First-principles data

1. TiVI6 (titanium vanadium iodide) (P-31m), with the lattice vectors of ZrVI6: r2SCAN+D3(BJ) maximum spin magnetic moment on a single atom 2.519 Bohr magnetons
2. B2 PdCu (Pm-3m): PBEsol+SOC cell volume per atom 13.0 Å³/atom; vs lab value: volume 13.34 Å³/atom (diffraction)
3. MoSi2-type AlAu2 (I4/mmm), under uniaxial strain of +1.6% in the [110] direction, other dimensions fixed: r2SCAN meta-GGA lowest q = 0 optical phonon frequency ν_opt (minus sign if imaginary) 78.02 cm^-1
4. Ag2MgGeSe4 (I-4), uniaxially strained by -0.8% along [100]: r2SCAN meta-GGA lowest q = 0 optical phonon frequency ν_opt (minus sign if imaginary) 20.20 cm^-1
5. RhNiP (P4/nmm): PBEsol+DMFT maximum long-time d-shell magnetic moment in the paramagnetic phase 0.025 Bohr magnetons, maximum instantaneous local moment of a d shell 1.188 Bohr magnetons, mass enhancement factor 1.145
6. CeSnO4 (P4/mmm), -4.5% biaxial strain in the (001) plane: SevenNet-l3i5 (machine-learned potential) cell volume per atom 11.8 Å³/atom
7. Bi4Se4ICl3 (Cm): PET-MAD-S 1.6+D3(BJ) (machine-learned potential) cell volume per atom 31.1 Å³/atom
8. Ti-Au compound TiAu4 (I4/m), +2.4% biaxial strain parallel to (110), zero out-of-plane strain: r2SCAN meta-GGA lowest q = 0 optical phonon frequency ν_opt (minus sign if imaginary) 54.40 cm^-1
9. Bi2ScSbS6 (P1), under uniaxial strain of +2.4% in the [001] direction, other dimensions fixed: MVS calculated minimum direct band gap 2.371 eV
10. akimotoite (magnesium metasilicate) (R-3), under uniaxial strain of +1.5% in the [1-100] direction, other dimensions fixed: r2SCAN meta-GGA (remark: without LO-TO splitting) maximum zone-center phonon frequency (no LO-TO splitting) 789 cm^-1; vs lab value: unstrained MgSiO3 (R-3): highest zone-centre phonon 802 cm⁻¹ (powder, 293 K, Raman spectroscopy)
11. Li2AgAsS4 (I-42m): DFT (PBEsol) formation energy from the elements -0.59 eV per atom
12. Mg-Au-Zn-Al compound MgAu2ZnAl (P3m1): SevenNet-0 (machine-learned potential) (remark: without LO-TO splitting) maximum zone-center phonon frequency (no LO-TO splitting) 265 cm^-1